DFT results

Within PW91, EuRh$_{2}$As$_{2}$ (I4/mmm, #139) is found to have a magnetic moment of 1.42 μB/atom.
Within rigid-ion Morse (force field), ordered Mg$_{0.75}$Zn$_{0.25}$O (Cmmm, #65) (biaxially strained by -2% in the (001) plane) is found to have a volume of 9.2 Å³/atom.
Sn$_{5}$Si (P3m1, #156) was studied in GFN1-xTB (tight binding), where its volume equals 31.9 Å³/atom.
AgSbCl$_{4}$ (P$\bar{1}$, #2) was studied in DFT (PBE), where its density of states within about 0.2 eV of the Fermi level equals 0.602 states/eV per atom.
Within DFT (PBEsol), IrAgCd$_{4}$Al$_{2}$ (R3m, #160) (under 5 GPa pressure) is found to have a lattice constant a of 4.329 Å, a lattice constant c of 26.90 Å, a density of 9.173 g/cm³, a mean distance to the nearest neighbour of 2.649 Å, a shortest distance from Ag to its first shell of neighbours of 2.778 Å and a longest distance from Ag to its first shell of neighbours of 2.915 Å.
FeTaO$_{2}$S$_{2}$ (P2/m, #10) was studied in LDA+U, where its largest spin moment on one atom equals 3.665 μB.
Within DFT (PBE), a freestanding sheet of CdCl$_{2}$ (uniaxial ΔL/L$_{0}$ = +2% along the in-plane direction orthogonal to a shortest lattice vector) is found to have an ionization potential of 8.03 eV.
AlTaO4 (Cmc21) (-3% uniaxial strain along [001]) was studied in DFT (PBE), where its longest distance from O to its first shell of neighbours equals 2.014 Å and its mean transverse strain equals 0.649 %.
Within non-SCC DFTB (tight binding), SiO2 (P6322) (at 6 GPa) is found to have a volume of 13.0 Å³/atom. Experimentally, SiO2 (P3221) at ambient pressure has a volume of 12.54 Å³/atom (diffraction).
Ta$_{2}$N$_{2}$PCl (Pc, #7) was studied in PET-OMAD-S (machine-learned potential), where its volume equals 14.0 Å³/atom.
ordered Sn$_{0.5}$Ge$_{0.4}$Si$_{0.1}$ (Cm, #8) was studied in revTPSS, where its density of states within about 0.2 eV of the Fermi level equals 0.065 states/eV per atom.
Ca2AgGe (Amm2) was studied in PET-OMat-S (machine-learned potential), where its formation energy equals -0.44 eV/atom.
A freestanding sheet of InS was studied in DFT (PBEsol) (remark: without LO-TO splitting), where its highest zone-center phonon equals 292 cm-1.
tetragonal BaO$_{2}$ (biaxially strained by +2% in the (110) plane) was studied in DFT (PBE), where its static dielectric constant equals 22.6. Experimentally, unstrained BaO2 (C11, I4/mmm) has a static permittivity of 10.7 (at 2 MHz).
Within HSE06@PBE, SnBr$_{4}$ (P2$_{1}$/c, #14) (+0.75% [010]/[001] shear strain) is found to have a calculated smallest direct gap of 3.686 eV.
Within DFT (r2SCAN), Ti$_{2}$SnO$_{6}$ (C2, #5) ((001)-plane biaxial strain: +2%, cell clamped out of plane) is found to have an energy relative to the unstrained cell of 0.276 meV/atom and a mean in-plane stress, positive in tension of 0.488 GPa.
KGaSTe (R3m, #160) was studied in PET-MAD-S 1.6+D3(BJ) (machine-learned potential), where its bulk modulus equals 28 GPa.
Li4MgZnSiGeO8 (Pm) (at 1.5 GPa) was studied in DFT (PBEsol), where its lattice constant a equals 4.937 Å, its lattice constant b equals 6.163 Å, its lattice constant c equals 5.404 Å, its density equals 3.495 g/cm³, its mean distance to the nearest neighbour equals 1.790 Å and its shortest distance from Ge to its first shell of neighbours equals 1.758 Å.
Within DFT (PBE), Co$_{2}$NiCu$_{3}$ (P$\bar{3}$m1, #164) is found to have a calculated band gap of 0.00 eV.
NaCl-type LiH (biaxially strained by -1% in the (001) plane) was studied in rev-vdW-DF2, where its calculated smallest direct gap equals 3.050 eV.
LiInO2 (P4/nmm) (+0.75% biaxial strain in the (001) plane) was studied in DFT (LDA), where its calculated smallest direct gap equals 1.239 eV.
NiFe (R-3m) (+1% uniaxial strain along [0001]) was studied in DFT (PBEsol), where its density of states within about 0.2 eV of the Fermi level equals 0.889 states/eV per atom, its mean Fermi velocity equals 3.572 10⁵ m/s, its spin polarisation near the Fermi level equals -47.30 %, its largest spin moment on one atom equals 2.439 μB, its energy relative to the unstrained cell equals 1.090 meV/atom and its uniaxial stress, positive in tension equals 3.672 GPa. As measured, unstrained Fe0.5Ni0.5 (alloy, Fm-3m) has an ordered moment of 2.54 μB (single crystal, for Fe, 300 K, disordered, neutron scattering).
Within PBE+D3(BJ), 1T-HfSe2 (P-3m1) is found to have a density of 7.689 g/cm³, a mean distance to the nearest neighbour of 2.669 Å, a lattice constant a of 3.716 Å, a lattice constant c of 6.075 Å and a mean distance from the Se site to its 3 nearest neighbours of 2.669 Å. In experiments on it, the density is 7.46 g/cm³ and a = 3.742, c = 6.153 Å (powder X-ray diffraction).
A freestanding sheet of Bi$_{3}$SbS$_{3}$Te$_{3}$ was studied in PBE+D3 (remark: doubtful), where its hole mass (harmonic mean over directions) equals 0.342 m_e.
Within DFT (PBEsol), ZnHg$_{2}$STe$_{2}$ (P3m1, #156) is found to have a shear modulus (Hill average) of 16.21 GPa, a Young's modulus (Hill average) of 43.76 GPa, an elastic constant C11 of 74.03 GPa, an elastic constant C12 of 36.01 GPa, an elastic constant C13 of 33.17 GPa and an elastic constant C33 of 86.13 GPa.
Bi$_{2}$Se (P$\bar{3}$m1, #164) (biaxially strained by -0.5% in the (0001) plane) was studied in GFN1-xTB (tight binding) (remark: doubtful: it relaxed to a cell whose proportions differ from the given one's by over 8%), where its energy relative to the unstrained cell equals 0.240 meV/atom and its mean in-plane stress, positive in tension equals -0.203 GPa.
h-MgO (P63/mmc) was studied in DFT (r2SCAN), where its lowest optical phonon at the zone centre (negative if imaginary) equals 303.4 cm⁻¹ and its mean electronic relative permittivity equals 2.824. Measurements on MgO (NaCl type, Fm-3m) find an electronic permittivity of 2.95 (infrared reflectivity oscillator fit).
Within DFT (r2SCAN), SnC$_{7}$ (R3, #146) is found to have a calculated band gap of 0.62 eV.
Ag$_{3}$In$_{3}$AuSb (Pmm2, #25) was studied in PET-OMAD-S (machine-learned potential), where its volume equals 21.0 Å³/atom.
PbHgTe$_{2}$ (R3m, #160) was studied in PBE+D3(BJ) (remark: doubtful: the gap is so narrow that the bands may be inverted), where its hole mass (harmonic mean over directions) equals 0.336 m_e.
Within rev-vdW-DF2, ordered W$_{0.5}$Mo$_{0.5}$Te$_{2}$ (P$\bar{3}$m1, #164) (uniaxial [0001] strain of -2%) is found to have a volume of 25.0 Å³/atom.
cubic SrZrO$_{3}$ was studied in DFT (PBEsol), where its lowest optical phonon at the zone centre (negative if imaginary) equals -79.63 cm⁻¹, its mean electronic relative permittivity equals 4.640, its long-wavelength refractive index (mean over directions) equals 2.154 and its birefringence (extraordinary less ordinary index) equals 0.000.